{"compound": "TaNb₂ZrN₄", "space_group": "R3m", "method": "PET-MAD-S 1.6 (machine-learned potential)", "remark": "without LO-TO splitting", "highest-frequency Γ mode without LO–TO splitting [1/cm]": 567}
{"compound": "NiAg₂Cu₄", "space_group": "I4mm", "method": "EAM (force field)", "remark": "doubtful: it relaxed to a cell whose proportions differ from the given one's by over 8%; without LO-TO splitting", "highest-frequency Γ mode without LO–TO splitting [1/cm]": 248}
{"compound": "Cd₂SeSO₈", "space_group": "Amm2", "method": "MACE-MPA-0 (machine-learned potential)", "remark": "without LO-TO splitting", "highest-frequency Γ mode without LO–TO splitting [1/cm]": 1088}
{"compound": "NbP", "space_group": "I4₁md", "system": "+1% (001) biaxial strain, out-of-plane dimension fixed", "experiment": "unstrained NbP (non-centrosymmetric body-centred tetragonal (NbAs type), I41md): highest zone-centre phonon 389.2 cm⁻¹ (single crystal, 300 K, polarized micro-Raman)", "method": "PBEsol", "remark": "without LO-TO splitting", "highest-frequency Γ mode without LO–TO splitting [1/cm]": 383}
{"compound": "luzonite AlGa3As4", "space_group": "P-43m", "method": "PBEsol", "remark": "without LO-TO splitting", "highest-frequency Γ mode without LO–TO splitting [1/cm]": 354}
{"compound": "β-MoGe2", "space_group": "I4/mmm", "system": "+0.5% biaxial strain in the (001) plane", "method": "PBEsol", "remark": "without LO-TO splitting", "highest-frequency Γ mode without LO–TO splitting [1/cm]": 267}
{"compound": "MoSSe", "space_group": "P-6m2", "system": "+0.75% isotropic strain within the (0001) plane", "experiment": "MoSSe (Janus 2H-type monolayer, P3m1): highest zone-centre phonon 444 cm⁻¹ (monolayer, 10 K, Raman)", "method": "SevenNet-0+D3(BJ) (machine-learned potential)", "remark": "without LO-TO splitting", "highest-frequency Γ mode without LO–TO splitting [1/cm]": 439}
{"compound": "α-GeTe", "system": "+1.6% isotropic strain within the (0001) plane", "experiment": "unstrained GeTe (rhombohedral, R3m): highest zone-centre phonon 123 cm⁻¹ (A1 mode, Raman)", "method": "PBE", "remark": "without LO-TO splitting", "highest-frequency Γ mode without LO–TO splitting [1/cm]": 128}
{"compound": "wurtzite InSb", "system": "+1.5% uniaxial deformation along [1-100], cell otherwise fixed", "experiment": "unstrained InSb (F-43m): highest zone-centre phonon 184.8 cm⁻¹", "method": "PET-OMAD-S (machine-learned potential)", "remark": "without LO-TO splitting", "highest-frequency Γ mode without LO–TO splitting [1/cm]": 170}
{"compound": "KNaBiNbO6", "space_group": "Pmmm", "method": "SevenNet-l3i5 (machine-learned potential)", "remark": "without LO-TO splitting", "highest-frequency Γ mode without LO–TO splitting [1/cm]": 751}
{"compound": "BiSbSe3", "system": "sheet, +2.4% biaxial strain in its plane", "method": "PBEsol", "remark": "without LO-TO splitting", "highest-frequency Γ mode without LO–TO splitting [1/cm]": 187}
{"compound": "HfZr₃N₄", "space_group": "Pm-3m", "method": "PBEsol", "remark": "without LO-TO splitting", "highest-frequency Γ mode without LO–TO splitting [1/cm]": 513}